DFT results

At the r2SCAN level, TiMnCrO6 (P312) (remark: not the ground state) shows a unit-cell parameter a of 4.810 angstrom, a length of lattice vector c of 4.309 angstrom and a density ρ of 4.823 g/cc.

According to r2SCAN+rVV10, HfSnSe2Te2 (P3m1) (at 1.5 GPa) has a unit-cell parameter a of 3.884 angstrom, a length of lattice vector c of 12.68 angstrom, a density ρ of 7.122 g/cc, a mean NN distance of 2.760 angstrom and an average distance from the Sn site to its 6 nearest neighbors of 2.808 angstrom.

According to PBEsol, Ir3Fe (Cmcm) (+1% biaxial strain in the (001) plane) has a unit-cell parameter a of 5.433 angstrom, a b lattice parameter of 9.390 angstrom, a length of lattice vector c of 4.242 angstrom, a density ρ of 19.41 g/cc, a mean NN distance of 2.617 angstrom and a minimum distance from Ir to its nearest neighbors of 2.616 angstrom. Experiment gives unstrained Ir3Fe (chengdeite, Pm-3m) a density of 19.3 g/cm³ (X-ray density).

At the PBEsol level, Mn4PtPdNi2 (Cmmm, #65) (at 10 GPa) shows a unit-cell parameter a of 5.087 angstrom, a b lattice parameter of 10.05 angstrom, a length of lattice vector c of 3.564 angstrom, a density ρ of 11.64 g/cc, a mean NN distance of 2.401 angstrom and an average distance from the Mn site to its 12 nearest neighbors of 2.526 angstrom.

At the r2SCAN level, MgCu5S5Se (P3m1, #156) (+1.5% biaxial strain in the (0001) plane) shows a unit-cell parameter a of 3.793 angstrom, a length of lattice vector c of 18.08 angstrom, a density ρ of 4.285 g/cc, a mean NN distance of 2.274 angstrom, a minimum distance from Mg to its nearest neighbors of 2.383 angstrom and a maximum first-shell bond length around magnesium of 2.451 angstrom.

At the HSE06 level, monoclinic Cu2SiS3 (Cc) (+3% biaxial strain in the (001) plane) shows a unit-cell parameter a of 6.541 angstrom, a b lattice parameter of 11.57 angstrom, a length of lattice vector c of 6.221 angstrom, a density ρ of 3.739 g/cc, a mean NN distance of 2.196 angstrom and a minimum distance from Cu to its nearest neighbors of 2.305 angstrom. As measured, Cu2SiS3 (low-temperature form, Cc) has a = 5.29, c = 10.156 Å (298 K, on the paper's own axes). As measured, unstrained Cu2SiS3 (low-temperature, Cc) has a density of 3.63 g/cm³.

At the PBEsol level, Ge6S3Se2Te (Cm, #8) (+1.2% biaxial strain in the (001) plane) shows a unit-cell parameter a of 12.98 angstrom, a b lattice parameter of 3.936 angstrom, a length of lattice vector c of 11.20 angstrom, a density ρ of 5.190 g/cc, a mean NN distance of 2.578 angstrom and a minimum distance from S to its nearest neighbors of 2.463 angstrom.

According to r2SCAN, PtSn4 (Ccce, #68) (-0.5% uniaxial strain along [100]) (remark: doubtful: the k-mesh, or the interpolation on it, may be too coarse) has a unit-cell parameter a of 6.429 angstrom, a b lattice parameter of 11.48 angstrom and a length of lattice vector c of 6.466 angstrom. In experiments on PtSn4 (orthorhombic PtSn4 type, Ccce), a = 6.421, b = 11.359, c = 6.377 Å (single crystal, 300 K, Ccca setting, single-crystal X-ray diffraction, on the paper's own axes).

At the r2SCAN level, Co6CuAg (Pmm2, #25) shows a unit-cell parameter a of 4.115 angstrom, a b lattice parameter of 5.186 angstrom, a length of lattice vector c of 4.402 angstrom, a density ρ of 9.281 g/cc, a mean NN distance of 2.455 angstrom and a minimum distance from Co to its nearest neighbors of 2.393 angstrom.

According to r2SCAN, CuInSn (P4mm, #99) (at 4 GPa) has a unit-cell parameter a of 3.142 angstrom, a length of lattice vector c of 11.97 angstrom, a density ρ of 8.349 g/cc and a mean NN distance of 2.858 angstrom.

At the HSE06+D3 level, SiH2Br2 (C2/c, #15) (at 2 GPa) shows a unit-cell parameter a of 12.93 angstrom, a b lattice parameter of 4.327 angstrom, a length of lattice vector c of 15.00 angstrom, a density ρ of 3.213 g/cc, a mean NN distance of 1.761 angstrom and a minimum distance from Br to its nearest neighbors of 2.205 angstrom.

At the PBEsol level, Zr2FeIr2CoAl2 (P-4m2, #115) shows a unit-cell parameter a of 4.354 angstrom, a length of lattice vector c of 6.173 angstrom, a density ρ of 10.44 g/cc, a mean NN distance of 2.668 angstrom, a minimum distance from Fe to its nearest neighbors of 2.667 angstrom and a maximum first-shell bond length around iron of 2.668 angstrom.

At the PBEsol level, Mg3LaY2Ag3 (Amm2, #38) shows a unit-cell parameter a of 3.985 angstrom, a b lattice parameter of 13.55 angstrom, a length of lattice vector c of 7.847 angstrom, a density ρ of 5.592 g/cc and a mean NN distance of 2.905 angstrom.

At the r2SCAN level, ZrW2TiC4 (C2/m, #12) (+2.4% biaxial strain in the (001) plane) shows a unit-cell parameter a of 10.67 angstrom, a b lattice parameter of 3.186 angstrom, a length of lattice vector c of 5.378 angstrom, a density ρ of 10.23 g/cc, a mean NN distance of 2.172 angstrom and a minimum distance from Ti to its nearest neighbors of 2.223 angstrom.

At the r2SCAN level, CuNbMo14 (Cmmm, #65) (at 2 GPa) shows a unit-cell parameter a of 6.293 angstrom, a b lattice parameter of 8.892 angstrom, a length of lattice vector c of 8.869 angstrom, a density ρ of 10.04 g/cc, a mean NN distance of 2.698 angstrom and a minimum distance from Mo to its nearest neighbors of 2.686 angstrom.

According to r2SCAN, Ti2CuAl (P21/m, #11) (-2.4% uniaxial strain along [100]) has a unit-cell parameter a of 5.521 angstrom, a b lattice parameter of 2.880 angstrom, a length of lattice vector c of 8.036 angstrom, a density ρ of 5.138 g/cc, a mean NN distance of 2.625 angstrom and a minimum distance from Cu to its nearest neighbors of 2.505 angstrom.

According to r2SCAN, Ca2Au2AsSb (P3m1, #156) (+2% biaxial strain in the (0001) plane) has a unit-cell parameter a of 4.626 angstrom, a length of lattice vector c of 7.946 angstrom, a density ρ of 7.562 g/cc, a mean NN distance of 2.863 angstrom, a minimum distance from Sb to its nearest neighbors of 2.690 angstrom and a maximum first-shell bond length around antimony of 2.690 angstrom.

According to r2SCAN, Co6TiSi4 (P-6m2, #187) has a unit-cell parameter a of 6.454 angstrom, a length of lattice vector c of 3.471 angstrom, a density ρ of 6.814 g/cc, a mean NN distance of 2.274 angstrom, a minimum distance from Co to its nearest neighbors of 2.211 angstrom and a maximum first-shell bond length around cobalt of 2.834 angstrom.

According to HSE06, Bi2S3 (P31c) (+1.6% biaxial strain in the (0001) plane) has a unit-cell parameter a of 9.460 angstrom, a length of lattice vector c of 7.114 angstrom, a density ρ of 6.194 g/cc, a mean NN distance of 2.548 angstrom, a minimum distance from S to its nearest neighbors of 2.519 angstrom and a lattice strain perpendicular to the (0001) planes of -0.228 %. Experimentally, unstrained Bi2S3 (Pnma) has a density of 6.7 g/cm³.

According to PBEsol, CoPdNi3 (Imm2, #44) (-1.2% uniaxial strain along [001]) has a unit-cell parameter a of 2.541 angstrom, a b lattice parameter of 3.537 angstrom, a length of lattice vector c of 12.54 angstrom, a density ρ of 10.06 g/cc, a mean NN distance of 2.406 angstrom and a minimum distance from Co to its nearest neighbors of 2.367 angstrom.

According to r2SCAN, V4TiC5 (R-3m, #166) (+1% biaxial strain in the (0001) plane) has a unit-cell parameter a of 2.985 angstrom, a length of lattice vector c of 36.00 angstrom, a density ρ of 5.591 g/cc, a mean NN distance of 2.089 angstrom, a minimum distance from C to its nearest neighbors of 2.067 angstrom and a maximum first-shell bond length around carbon of 2.139 angstrom.

At the r2SCAN level, Co5Ga6 (Immm, #71) (-1% uniaxial strain along [100]) shows a unit-cell parameter a of 3.975 angstrom, a b lattice parameter of 5.599 angstrom, a length of lattice vector c of 12.05 angstrom, a density ρ of 8.828 g/cc, a mean NN distance of 2.427 angstrom and a minimum distance from Ga to its nearest neighbors of 2.407 angstrom.

According to r2SCAN, Ta2Ni5Pd5 (Pmmm, #47) (-3% uniaxial strain along [010]) has a unit-cell parameter a of 3.765 angstrom, a b lattice parameter of 3.733 angstrom, a length of lattice vector c of 11.43 angstrom, a density ρ of 12.27 g/cc, a mean NN distance of 2.624 angstrom and a minimum distance from Ta to its nearest neighbors of 2.581 angstrom.

According to PBEsol, Li3AgLu4Se8 (P-3m1) has a unit-cell parameter a of 7.814 angstrom, a length of lattice vector c of 6.575 angstrom, a density ρ of 6.975 g/cc and a mean NN distance of 2.783 angstrom.